1. Ba₂MgB₂O₆ (R3̄m): DD-r2SCANH theoretical direct band gap 8.138 eV
2. Cu3AsSe4 (Pmn21): HSE06 hybrid DFT theoretical bandgap 0.00 eV; vs experimental value: Cu3AsSe4 (I-42m): band gap = 0.88 eV (298 K)
3. Pt₃AuPd₂Cu₆ (I4mm), +3% biaxial strain in the (100) plane: DFT (PBEsol) (remark: doubtful: the average over energy may be far from the value at the Fermi level itself, and can even change the other way) near-Fermi-level density of states (DOS, window half-width ≈ 0.4 eV) 0.814 states/eV per atom
4. MnAu₄Cd₃ (I4/mmm): MACE-MPA-0 (machine-learned potential) Voigt–Reuss–Hill shear modulus 16.46 GPa, E_VRH 46.51 GPa, elastic stiffness c11 131.6 GPa, elastic stiffness c12 50.52 GPa, elastic stiffness c13 86.49 GPa, elastic stiffness c33 94.00 GPa
5. ZrSiO4 (I41/amd), -1% biaxial strain in the (110) plane: SevenNet-0 (machine-learned potential) volume 11.2 Å^3/atom; vs experimental value: unstrained ZrSiO4 (I41/amd): volume = 10.99 Å³/atom (diffraction)
6. Gd₂Cu₂In (P4/mbm): r2SCAN meta-GGA magnetic moment 3.06 μ_B/atom
7. Cs₂SnBrI₃ (I4mm): r2SCAN meta-GGA CBM effective mass 0.17 m0
8. Ti₄RuFe₃ (I4/mmm), I4/mmm order with 50% unlike pairs: PET-OMat-S (machine-learned potential) speed of sound (shear waves, polycrystal) 3.599 km/s, θD from the mean sound velocity 503.0 K
9. Ag₅NO₄Se (P4/nmm): DFT (PBEsol) theoretical bandgap 0.00 eV
10. In₃Al₂N₂Sb₃ (R3m): HSE06 hybrid DFT (remark: doubtful: it includes the strain energy of another functional's geometry) enthalpy of formation 0.08 eV atom⁻¹
11. Ba₄Hf₃RuO₁₂ (P4/mmm): SevenNet-l3i5 (machine-learned potential) bulk modulus K 157 GPa
12. WPtNi₂Al₄ (R3m), +0.75% uniaxial strain along [11-20]: r2SCAN meta-GGA near-Fermi-level density of states (DOS, window half-width ≈ 0.2 eV) 0.521 states/eV per atom, E_strain 0.369 meV atom⁻¹, uniaxial stress (tension positive) 1.188 GPa
13. CoCu (Pm-3m): RPA@PBEsol (remark: doubtful: it includes the strain energy of another functional's geometry) enthalpy of formation 0.25 eV atom⁻¹
14. NdNiO2 (P4/mmm): HSEsol (remark: doubtful) theoretical bandgap 0.00 eV
15. Au₂Pd₄Sn₃ (P1̄), on the lattice of Au2Ag4Sn3: DFT (PBEsol) near-Fermi-level density of states (DOS, window half-width ≈ 0.2 eV) 0.444 states/eV per atom
16. MnPt₂Se₆ (C2/m), spins alternating (110) planes: HSE06 hybrid DFT magnetic moment 0.01 μ_B/atom
17. Mg₃PbZn₂S₆ (P1), on the lattice of Mg3HgZn2S6: evGW@r2SCAN theoretical bandgap 3.05 eV
18. Ni12AlP3 (P4/mmm): r2SCAN meta-GGA bulk modulus K 220 GPa
19. B2SbAs (P-4m2): HSE06 hybrid DFT theoretical bandgap 1.16 eV
20. Cu₃FePdNi₃ (P4mm): DFT (PBEsol) volume 11.4 Å^3/atom
21. CoNiW₂P₄ (P3̄m1), at 1.5 GPa: r2SCAN meta-GGA lattice parameter a 3.302 Å, unit cell dimension c 11.13 Å, density ρ 9.622 g/cm3, average distance from each atom to its closest neighbor 2.312 Å, shortest bond length from Co to its first coordination sphere 2.243 Å, maximum distance from Co to its first-shell neighbors 2.243 Å
22. PbMg₂SeTe₂ (Cm): r2SCAN meta-GGA CBM effective mass 0.63 m0
23. C₄H₁₀N₂O₄ (P2₁2₁2₁): EV93 mh* (harmonic average over directions) 5.123 m0
24. luzonite Cu₃AsS₄, at 3 GPa: r2SCAN meta-GGA volume 17.5 Å^3/atom; vs experimental value: Cu3AsS4 (Pmn21) at ambient pressure: volume = 18.27 Å³/atom (diffraction)